First-principles data

| crystal | symmetry | system | experiment | theory | remark | result |
|---|---|---|---|---|---|---|
| Ba3BeN2S | P4/mmm | - | - | DFT-HSE06 | - | formation enthalpy -1.0 eV atom⁻¹ |
| chalcopyrite As$_2$SnZn | - | - | band gap = 0.7 eV (polycrystal, thermal gap from Arrhenius slope of high-temperature conductivity) | PBE0 | - | calculated E$_{gap}$ 1.3 eV |
| As$_3$Co$_4$La$_2$Sb | #38 | - | - | r²SCAN+rVV10 | - | magnetic moment 0.4 μ_B/atom |
| Ba4SrTe5 | R-3m | +3.6% uniaxial strain along [0001] | - | DFT-HSE06 | without LO-TO splitting | highest Γ-point phonon frequency 145 cm-1 |
| CuNiSi$_2$Zr | #119 | +2.4% axial strain in the [100] direction | - | SOGGA | - | volume 14 Å³/atom |
| Ba$_2$O$_6$SnZr | #123 | - | - | rigid-ion Morse (force field) | - | bulk modulus K 167 GPa |
| Hf4SnPN2 | P-6m2 | - | - | DFT-PBEsol | - | DOS within ~0.2 eV of E$_F$ 0.284 states/eV per atom; isotropic shear modulus μ (Hill approximation) 99.92 GPa; Hill-averaged Young's modulus 253.0 GPa; c$_{11}$ 283.5 GPa; c$_{12}$ 115.9 GPa; c$_{13}$ 128.0 GPa |
| As$_2$Ga$_7$P$_5$ | #160 | - | - | DFT-r2SCAN | - | volume 21 Å³/atom |
| B$_2$GaInSb$_4$ | #38 | - | - | BEEF-vdW | without LO-TO splitting | highest Γ-point phonon frequency 483 cm-1 |
| Lu$_2$PdPt | #225 | - | - | TPSS | - | DOS within ~0.2 eV of E$_F$ 0.515 states/eV per atom |
| NbRuTa$_2$ | #123 | -2.25% (100) biaxial strain, out-of-plane dimension fixed | - | DFT-PBEsol | - | lowest optical phonon frequency at Γ (imaginary shown as negative) 130.6 cm-1 |
| GaInSeTe | #156 | - | - | DFT (LDA) | - | c$_{44}$ 9.57 GPa; Hill-averaged Poisson ratio 0.271 |